First-principles data

* CuCrO2 (Cmcm), -1.5% uniaxial strain along [100]: optPBE-vdW max. atomic spin moment m$_s$ 2.724 μB, ΔE vs. the undeformed cell 1.739 meV atom⁻¹, tension-positive uniaxial stress -3.068 GPa [experiment: CuCrO2 (R-3m): ordered moment 2.8 μB (for Cr, give or take 0.2, the largest moment of an elliptical helix, at 5 K, by neutron diffraction, on a single crystal)]
* trigonal RuNi$_2$Al$_3$ (P-3m1): DFT-r2SCAN volume 12.3 Å³ per atom